- Li2ZnCl4 [P-42m, No. 111]: DFT (r2SCAN) density 2.307 g/cm³, mean distance to the nearest neighbour 2.305 Å, lattice constant a 5.521 Å, lattice constant c 5.219 Å, mean distance from Cl to its 3 nearest neighbours 2.339 Å
- LaYMo2N6 [Pm, No. 6]: hybrid DFT (HSE06) density 5.237 g/cm³, mean distance to the nearest neighbour 1.948 Å, lattice constant a 5.654 Å, lattice constant b 3.765 Å, lattice constant c 7.922 Å, β of the conventional cell 108.7 °
- Rb2TeSOF4 [Cm, No. 8]: DFT (r2SCAN) density 3.863 g/cm³, mean distance to the nearest neighbour 2.169 Å, lattice constant a 11.38 Å, lattice constant b 6.204 Å, lattice constant c 5.151 Å, β of the conventional cell 93.06 °
- Hf5TiMo2Ga4 [Cm, No. 8]: DFT (r2SCAN) density 11.01 g/cm³, mean distance to the nearest neighbour 2.796 Å, lattice constant a 8.948 Å, lattice constant b 7.061 Å, lattice constant c 7.100 Å, β of the conventional cell 108.4 °
- GeCd2Zn3O6 [R3, No. 146]: DFT (r2SCAN) density 6.032 g/cm³, mean distance to the nearest neighbour 1.967 Å, lattice constant a 5.693 Å, lattice constant c 17.35 Å, mean distance from the Ge site to its 4 nearest neighbours 2.175 Å
- TiTaCN [P31m]: DFT (r2SCAN) density 9.286 g/cm³, mean distance to the nearest neighbour 2.081 Å, lattice constant a 5.191 Å, lattice constant c 5.859 Å, mean distance from the Ti site to its first shell of neighbours 2.146 Å
- Pb2SnSe3 [P2_1/m, No. 11]: DFT (PBEsol) density 7.694 g/cm³, mean distance to the nearest neighbour 3.003 Å, lattice constant a 7.416 Å, lattice constant b 4.277 Å, lattice constant c 10.48 Å, β of the conventional cell 90.06 °
- Nb2IrAl3 [P6_3/mmc, No. 194]: DFT (r2SCAN) density 8.221 g/cm³, mean distance to the nearest neighbour 2.615 Å, lattice constant a 5.178 Å, lattice constant c 7.986 Å, mean distance from the Ir site to its 6 nearest neighbours 2.508 Å
- Rh2ZnAl [Fm-3m, No. 225], uniaxial strain ε = +2% along [001]: DFT (r2SCAN) density 9.302 g/cm³, mean distance to the nearest neighbour 2.586 Å, shortest distance from Al to its first shell of neighbours 2.586 Å, longest distance from Al to its first shell of neighbours 2.586 Å, mean transverse strain -0.612 %
- MoTa2W3 [Amm2, No. 38]: DFT (r2SCAN) density 17.01 g/cm³, mean distance to the nearest neighbour 2.758 Å, lattice constant a 3.202 Å, lattice constant b 4.526 Å, lattice constant c 13.60 Å, mean distance from the Mo site to its 14 nearest neighbours 2.961 Å
- KLuTe2 [R-3m]: DFT (PBEsol) density 5.857 g/cm³, mean distance to the nearest neighbour 3.130 Å, lattice constant a 4.353 Å, lattice constant c 24.32 Å, mean distance from the Lu site to its 6 nearest neighbours 3.020 Å
- ZnPbF6 [R-3]: DFT (r2SCAN) density 7.007 g/cm³, mean distance to the nearest neighbour 2.120 Å, lattice constant a 6.587 Å, lattice constant c 7.315 Å, mean distance from the Zn site to its 12 nearest neighbours 2.557 Å
- SrLa2O2F4 [I4/mmm, No. 139]: DFT (r2SCAN) density 5.880 g/cm³, mean distance to the nearest neighbour 2.360 Å, lattice constant a 3.792 Å, lattice constant c 18.59 Å, mean distance from the O site to its 13 nearest neighbours 2.907 Å
- BeTe [F-43m, No. 216]: DFT (r2SCAN) density 4.997 g/cm³, mean distance to the nearest neighbour 2.452 Å, lattice constant a 5.663 Å, shortest distance from Be to another atom 2.452 Å; vs expt.: density = 5.09 g/cm³ (zincblende, calculated (X-ray) density), a = 5.626 Å (sphalerite, 298 K)
- rock-salt ZnTe [Fm-3m]: DFT (r2SCAN) density 6.815 g/cm³, mean distance to the nearest neighbour 2.865 Å, lattice constant a 5.730 Å, shortest distance from Zn to another atom 2.865 Å; vs expt.: ZnTe (F-43m): density = 5.72 g/cm³
- PbMg2CdTeSSe2 [P1, No. 1]: DFT (r2SCAN) density 4.812 g/cm³, mean distance to the nearest neighbour 2.607 Å, lattice constant a 6.129 Å, lattice constant b 6.179 Å, lattice constant c 6.306 Å, mean distance from Cd to its 4 nearest neighbours 2.692 Å
- Sn4S5Se3 [Pm, No. 6]: r2SCAN+D3(BJ) density 4.966 g/cm³, mean distance to the nearest neighbour 2.604 Å, lattice constant a 6.439 Å, lattice constant b 3.723 Å, lattice constant c 12.16 Å, β of the conventional cell 90.34 °
- NaInGa2S4 [I4/m, No. 87]: DFT (r2SCAN) density 3.553 g/cm³, mean distance to the nearest neighbour 2.467 Å, lattice constant a 7.823 Å, lattice constant c 6.192 Å, mean distance from In to its 6 nearest neighbours 3.105 Å, mean distance from Na to its 6 nearest neighbours 2.913 Å
- Cs2LiScCl6 [P-3m1]: DFT (r2SCAN) density 3.077 g/cm³, mean distance to the nearest neighbour 2.730 Å, lattice constant a 7.313 Å, lattice constant c 6.180 Å, mean distance from the Sc site to its 6 nearest neighbours 2.489 Å
- PbCd3SeS3 [Cm, No. 8]: DFT (r2SCAN) density 5.330 g/cm³, mean distance to the nearest neighbour 2.593 Å, lattice constant a 8.381 Å, lattice constant b 8.779 Å, lattice constant c 7.120 Å, β of the conventional cell 121.1 °
- Cr2AlGaS6 [Cm, No. 8]: r2SCAN+rVV10 density 3.382 g/cm³, mean distance to the nearest neighbour 2.276 Å, lattice constant a 18.36 Å, lattice constant b 3.597 Å, lattice constant c 5.845 Å, β of the conventional cell 90.59 °
- TaCu3 [P6_3/mmc, No. 194]: DFT (r2SCAN) density 11.72 g/cm³, mean distance to the nearest neighbour 2.582 Å, lattice constant a 5.406 Å, lattice constant c 4.160 Å, mean distance from the Cu site to its 12 nearest neighbours 2.646 Å
- Sn2TaSb3O12 [P1, No. 1]: DFT (r2SCAN) density 7.013 g/cm³, mean distance to the nearest neighbour 1.962 Å, lattice constant a 4.841 Å, lattice constant b 5.529 Å, lattice constant c 8.955 Å, mean distance from Sb to its 6 nearest neighbours 2.001 Å
- MgSnAsSb [R3m]: DFT (r2SCAN) density 4.559 g/cm³, mean distance to the nearest neighbour 2.645 Å, lattice constant a 4.433 Å, lattice constant c 21.81 Å, mean distance from the Mg site to its 4 nearest neighbours 2.693 Å
- CuIn3P2Se2 [P-4m2, No. 115]: DFT (r2SCAN) density 5.176 g/cm³, mean distance to the nearest neighbour 2.506 Å, lattice constant a 4.158 Å, lattice constant c 11.65 Å, mean distance from the In site to its 4 nearest neighbours 2.577 Å
- ZrNi5 [Cmmm]: DFT (r2SCAN) density 8.847 g/cm³, mean distance to the nearest neighbour 2.492 Å, lattice constant a 3.666 Å, lattice constant b 10.71 Å, lattice constant c 3.677 Å, mean distance from the Zr site to its 12 nearest neighbours 2.610 Å
- Mn6AlGaN2 [Fm-3m, No. 225]: DFT (r2SCAN) density 6.176 g/cm³, mean distance to the nearest neighbour 2.132 Å, lattice constant a 7.877 Å, mean distance from the Mn site to its 2 nearest neighbours 1.969 Å
- Li2InBS4 [I-4, No. 82]: DFT (r2SCAN) density 2.953 g/cm³, mean distance to the nearest neighbour 2.137 Å, lattice constant a 5.530 Å, lattice constant c 9.846 Å, mean distance from the In site to its 4 nearest neighbours 2.474 Å
- BeCdZn2S4 [R3m, No. 160]: DFT (r2SCAN) density 4.028 g/cm³, mean distance to the nearest neighbour 2.272 Å, lattice constant a 3.788 Å, lattice constant c 37.86 Å, mean distance from the S site to its 4 nearest neighbours 2.341 Å
- MgTiO3 [Cmcm, No. 63]: hybrid DFT (HSE06) density 4.157 g/cm³, mean distance to the nearest neighbour 1.966 Å, lattice constant a 2.861 Å, lattice constant b 9.364 Å, lattice constant c 7.168 Å, mean distance from the Ti site to its 6 nearest neighbours 1.954 Å; vs expt.: MgTiO3 (R-3): density = 3.85 g/cm³
- tetragonal Cu2CdGeSe4: DFT (r2SCAN) density 5.645 g/cm³, mean distance to the nearest neighbour 2.440 Å, lattice constant a 5.774 Å, lattice constant c 11.08 Å, mean distance from the Ge site to its 4 nearest neighbours 2.407 Å; vs expt.: density = 5.45 g/cm³ (α, stannite type), a = 5.748, c = 11.053 Å (tetragonal stannite, diffraction)
- Mg2Bi2S4BrCl [Cm, No. 8]: DFT (r2SCAN) density 5.004 g/cm³, mean distance to the nearest neighbour 2.578 Å, lattice constant a 12.65 Å, lattice constant b 3.897 Å, lattice constant c 9.565 Å, β of the conventional cell 90.84 °